Simulation summary

| crystal | space group | case | expt. | functional | result |
|---|---|---|---|---|---|
| Sc-Co-Bi compound ScCoBi | F-43m | - | - | DFT (r2SCAN) | maximum magnetic moment on an individual atom 1.11 Bohr magnetons; magnetisation μ0M 0.00 T; spin polarization ratio at the Fermi energy (absolute value) 0.0 %; energy advantage of parallel spin alignment over the best alternative arrangement -22.8 meV per magnetic atom |
| Ca2P3Cl | C2/c | - | - | r2SCANh | formation energy -1.3 eV/atom |
| ZnBeSe2 (zinc beryllium selenide) | I-42d | - | - | a calculation of effective masses (r2SCAN on HSE06's structure, without spin-orbit coupling) | lightest principal electron mass 0.21 m0; m*e along the heaviest axis 0.25 m0; electron density-of-states effective mass 0.21 m0; energy of the next band above the CBM at the same k-point, relative to the CBM 0.09 eV; smallest splitting between the lowest and next conduction bands near the conduction band minimum 0.02 eV; ⟨mh*⟩ 0.66 m0 |
| TlCoO2 (thallium cobalt oxide) | I-42d | - | - | r2SCAN+rVV10 | V/N 15 Å³/atom |
| Ir2CoSi | Pnma | - | - | DFT (r2SCAN) | maximum magnetic moment on an individual atom 1.68 Bohr magnetons; magnetisation μ0M 0.00 T; spin polarization ratio at the Fermi energy (absolute value) 0.0 %; energy advantage of parallel spin alignment over the best alternative arrangement -121 meV per magnetic atom |
| Cs2AgAuBr6 (cesium silver gold bromide) | I4/mmm | - | - | hybrid DFT (HSE06) | calculated energy gap 0.9 eV |
| Y2MnInO6 | Pmc21 | - | - | r2SCAN+U | calculated smallest direct gap 2.21 eV |
| KLaHg2O4 (potassium lanthanum mercury oxide) | C2/m | - | - | DFT (r2SCAN) | shear elastic modulus 13 GPa; Young's modulus E 35 GPa |
| Os9Cu | P-6m2 | - | - | DFT-PBE | shear elastic modulus 198 GPa; Young's modulus E 500 GPa |
| TaGe2 | I4/mmm | - | TaGe2 (P6222): volume 15.79 Å³/atom (diffraction) | DFT (r2SCAN) | V/N 16 Å³/atom |
| ScTiCo2H6 (scandium titanium cobalt hydride) | Amm2 | - | - | DFT (r2SCAN) | V/N 7 Å³/atom |
| K2NaInP2 | Ibam | - | - | r2SCAN+rVV10 | formation energy -0.6 eV/atom |
| Y4Mg2Se3S5 | R3m | - | - | hybrid DFT (HSE06) | calculated smallest direct gap 2.48 eV |
| monoclinic Dy2O3 | C2/m | - | Dy2O3 (Ia-3): formation enthalpy -1864 kJ/mol (powder, 298.15 K, assessed combustion and solution calorimetry) | DFT (r2SCAN) | formation energy -3.9 eV/atom |
| ZrSeS | P-3m1 | - | - | r2SCAN+rVV10 | formation energy -1.7 eV/atom |
| BeAlCrO4 (beryllium aluminum chromium oxide) | Pnma | - | - | r2SCAN+U | net magnetic moment μ 0.0 Bohr magnetons per atom |
| rhombohedral perovskite PrAlO3 | - | - | - | DFT (r2SCAN) | calculated density 6.69 g cm⁻³; decomposition energy ΔEd (compound minus competing phases) -98 meV/atom |
| Tl2CdSnSe4 (thallium cadmium tin selenide) | I-42m | - | band gap 1.39 eV (optical) | DD-r2SCANH with spin-orbit coupling | calculated energy gap 1.2 eV |
| CuMn2F6 | C2 | - | - | DFT (r2SCAN) | calculated density 4.33 g cm⁻³; decomposition energy ΔEd (compound minus competing phases) 21 meV/atom; cohesive energy (E_coh) 4.26 eV/atom |
| KCN | Imm2 | - | - | DFT-PBE | net magnetic moment μ 0.0 Bohr magnetons per atom |
| LaTa3O9 | P-3m1 | - | - | DFT (r2SCAN) | net magnetic moment μ 0.0 Bohr magnetons per atom |
| Na4Mn3Si2O9 | P-62m | - | - | r2SCAN+U | formation energy -2.3 eV/atom |
| Ba5Au4P5 (barium gold phosphide) | R-3m | spin polarization neglected | - | DFT-PBE | formation energy -0.9 eV/atom |
| KAlCr2O8 | R-3 | - | - | DFT (r2SCAN) | V/N 13 Å³/atom |
| TlNO3 | P3_1 | - | - | DFT (r2SCAN) | net magnetic moment μ 0.0 Bohr magnetons per atom |
| NaLiZr2S5 (sodium lithium zirconium sulfide) | C2/m | - | - | r2SCAN+rVV10 | net magnetic moment μ 0.0 Bohr magnetons per atom |
| NaNi2InF8 (sodium nickel indium fluoride) | C2/m | - | - | r2SCAN+U | V/N 13 Å³/atom |
| β1-NiZn | P4/mmm | - | - | DFT (r2SCAN) | mismatch between the occupied Ni d states and those of Pd 0.89 eV |
| LiOH·2H2O | P1 | - | - | DFT (r2SCAN) | calculated density 1.55 g cm⁻³; decomposition energy ΔEd (compound minus competing phases) 34 meV/atom; cohesive energy (E_coh) 3.64 eV/atom |
| Cu3Mg2V2O10 (copper magnesium vanadium oxide) | P-3m1 | - | - | DFT (r2SCAN) | maximum magnetic moment on an individual atom 0.59 Bohr magnetons; magnetisation μ0M 0.00 T; energy advantage of parallel spin alignment over the best alternative arrangement -23 meV per magnetic atom |
| IrVO4 | Cmcm | - | - | DFT (r2SCAN) | formation energy -1.8 eV/atom |
| CrBO3 | R-3c | double counting: following, kelvin: 600 | - | PBEsol+DMFT at 600 K | percentage of magnetic-ion-derived states at the poorer edge of the DMFT gap Eg, reported as 0 if Eg is zero or set by a wide band 84 %; average long-lived magnetic moment of the Cr atoms from DMFT 3.0 Bohr magnetons |